Calculated properties

Formula, Symmetry, System, Theory, Remark, Computed energy gap [eV], experiment
ZnMgSiGeO6, "R3, rhombohedral", -, r2SCAN meta-GGA, -, 4.1, -
Ge3Si, "C2/m, monoclinic", "(100) surface, H-capped slab of thickness 19.5 Å", r2SCAN meta-GGA, -, 0.9, -
HgZnCd2Mg2O6, "Cm, monoclinic", -, HSE06@PBE, -, 1.5, -
NiAs-type vanadium phosphide, "P63/mmc, hexagonal", "(11-20) surface, thickness t = 11.0 Å", r2SCAN meta-GGA, -, 0.0, -
HfTiO4, I41/a, -, WC, -, 3.2, "HfTiO4 (orthorhombic, Pbcn): optical gap = 3.42 eV (film, annealed, indirect allowed transition, XPS Hf:Ti 0.38:0.62, optical absorption)"
AgP2 (silver diphosphide), "P21/c, monoclinic", "(001) surface, thickness t = 14.2 Å", HSE06@PBE, "doubtful: the step to a band edge, which was taken from another method's bands, may not hold here", 0.5, -
MoWS4, "Pm, monoclinic", "2D form, thickness 1 layer", HSE06@PBE, -, 2.4, "MoWS4 (alloy, P63/mmc): optical gap = 1.87 eV (1 layer, reflectance contrast at room temperature)"
Ba2ZnO3, C2/c, -, HSE06@PBE, -, 4.7, -
wurtzite InN, P63mc, -, LAK, -, 0.4, band gap = 0.7 eV (photoluminescence)
orthorhombic germanium monosulfide, "Pnma, orthorhombic", "2D form, number of layers: 2", revPBE, -, 1.5, "GeS (Pnma): band gap = 1.6 eV (nanostructure, 60 layers, absorption edge)"
Ta2C (tantalum hemicarbide), -, "(10-10) thin film, about 8 Å thick, with niobium in place of the outermost tantalum", RPBE, -, 0.0, -
Au2O3 (gold(III) oxide), "Fdd2, orthorhombic", -, HSE06@PBE, -, 2.4, -